1. YCo3B2 [P6/mmm]: revPBE volume per atom 11.1 Å³/atom; vs measured: volume 11.18 Å³/atom (diffraction)
2. tetragonal Mo5Si3 [I4/mcm]: vdW-DF3-opt2 net magnetization 0.00 Bohr magnetons per atom
3. rock-salt CeS: r²SCAN+D4 isotropic modulus of rigidity 45.8 GPa, polycrystalline Young's modulus E 114 GPa, isotropic Poisson ratio ν 0.250, elastic stiffness coefficient c11 202 GPa, elastic stiffness coefficient c12 13.2 GPa, elastic stiffness coefficient c13 13.2 GPa
4. Br1 F1 Pb1 [No. 129]: r2SCAN a-axis length 4.179 angstrom, c 7.733 angstrom; vs measured: a = 4.19, c = 7.61 Å (E0_1 type)
5. rhombohedral Sb [No. 166]: optB86b-vdW elastic stiffness coefficient c33 44.9 GPa, elastic stiffness coefficient c44 35.9 GPa, elastic stiffness coefficient c66 36.7 GPa; vs measured: C33 42.73 GPa (single crystal, 298 K), C44 39.3 GPa (single crystal, 295 K), C66 34.2 GPa (single crystal, ultrasonic pulse echo)
6. Ta2NiS5 [Cmcm]: LDA a-axis length 3.331 angstrom, length of lattice vector b 11.948 angstrom, c 14.863 angstrom; vs measured: a = 3.415, b = 12.146, c = 15.097 Å (orthorhombic, earlier experimental structure determination, on the paper's own axes)
7. rock-salt SnTe [Fm-3m]: r²SCANh volume per atom 32.3 Å³/atom; vs measured: volume 31.55 Å³/atom (diffraction)
8. DyVO4 [I41/amd]: SCAN a-axis length 7.090 angstrom, c 6.260 angstrom; vs measured: a = 7.143, c = 6.313 Å (zircon)